Calculated properties

| crystal | space group | case | method | remark | calculated E_gap [eV] | lab value |
|---|---|---|---|---|---|---|
| Ni4Zn | R-3m | - | DFT-PBEsol | - | 0.0 | - |
| PbMg2SSe2 | P-3m1 | - | HSEsol | - | 1.6 | - |
| GaVS4 | Cmmm | under an applied pressure of 6 GPa | DFT-PBEsol | - | 0.0 | - |
| cubic BaTiO3 | Pm-3m | -3% biaxial strain in the (111) plane, other dimensions held | DFT (LDA) | - | 1.7 | unstrained BaTiO3 (Pm-3m): band gap = 3.41 eV (thermal gap from high-temperature equilibrium conductivity (above 600 C), conductivity minimum vs PO2) |
| Na2H2OS | Pm | - | vdW-DF-C09 | - | 3.0 | - |
| orthorhombic BaI2 | Pnma | +4.5% biaxial strain in the (001) plane | PBE0@PBE | - | 5.3 | - |
| Na2Bi2S3Se | Imm2 | uniaxial strain ε = -3.6% along [010] | HSE06@PBE | - | 0.9 | - |
| Ga2AlP3 | P3m1 | - | PBEsol+D3(BJ) | - | 1.4 | - |
| zinc-blende CdTe | F-43m | - | GW (G0W0@PBE) | - | 1.1 | band gap = 1.44 eV |
| InScO3 | R-3c | - | hybrid DFT (HSE06) | - | 3.5 | - |
| WSiC2 | P63mc | uniaxial strain ε = +1.5% along [11-20] | DFT-PBE | - | 0.0 | - |
| rhombohedral KNbO3 | R3m | -1% uniaxial strain along [0001] | DFT (LDA) | - | 2.3 | - |
| Li6CdZn | R-3m | ε_biax = -3.6% in the (0001) plane | DFT (LDA) | - | 0.0 | - |
| InB5As6 | Amm2 | under an applied pressure of 6 GPa | RPBE | - | 0.0 | - |
| B2NAs | P-4m2 | +1% biaxial strain in the (110) plane, other dimensions held | DFT (r2SCAN) | - | 0.1 | - |
| TiHfO4 | Cmmm | cell parameters taken from SnHfO4 | hybrid DFT (HSE06) | - | 3.4 | TiHfO4 (orthorhombic, Pbcn): optical gap = 3.42 eV (film, annealed, indirect allowed transition, XPS Hf:Ti 0.38:0.62, optical absorption) |
| Ga3Se2S | - | 2D sheet | HSE06@PBE | - | 2.8 | - |
| wurtzite MgTe | P63mc | - | PBE0@PBE | - | 3.9 | band gap = 3.49 eV (β, wurtzite, direct) |
| LiSbZr2Se6 | Pmm2 | under an applied pressure of 2 GPa | HSE06@PBE | - | 1.1 | - |
| Janus SnSSe | - | ε_biax = +1% in the (0001) plane | GW (G0W0@PBE) | - | 1.2 | SnSSe (alloy, P-3m1): band gap = 1.59 eV (nanostructure, diffuse reflectance) |
| P2Te3 | Pnma | - | r2SCAN+D3(BJ) | - | 0.2 | - |
| HfTi3O8 | C2/m | ε_biax = +2.4% in the (001) plane | hybrid DFT (HSE06) | - | 3.3 | - |
| SnSi3O8 | C2 | - | hybrid DFT (HSE06) | - | 5.3 | - |
| NaLiNb2O6 | R3 | uniaxial strain ε = +1.5% along [0001] | DFT-PBE | - | 3.3 | - |
| PbSn4S5 | I4/mmm | cell parameters taken from PbSn4Se5 | hybrid DFT (HSE06) | doubtful: a control may not isolate what it is meant to, or may not be quite as described | 0.5 | - |
| TaTiSi4 | F222 | cell parameters taken from ZrTiSi4 | optB88-vdW | - | 0.0 | - |
| TiNbCo4 | Pmma | ε_biax = +1.6% in the (010) plane | DFT-PBEsol | - | 0.0 | - |
| Pt2TlS3 | P-3m1 | - | HSE06@PBE | - | 1.7 | - |
| Pt2Ni2GeSi3 | P4mm | ε_biax = -1% in the (001) plane | DFT (LDA) | - | 0.0 | - |
| LaBiAl2O6 | I-42m | -0.75% uniaxial strain along [100] | DFT (r2SCAN) | - | 3.0 | - |
| wurtzite BeO | P63mc | +1.6% uniaxial strain along [0001] | PBEsol+D3(BJ) | - | 7.5 | unstrained BeO (wurtzite, P63mc): band gap = 10.5 eV (approximate value) |
| lanthanum yttriate | P3m1 | - | revPBE | - | 4.2 | - |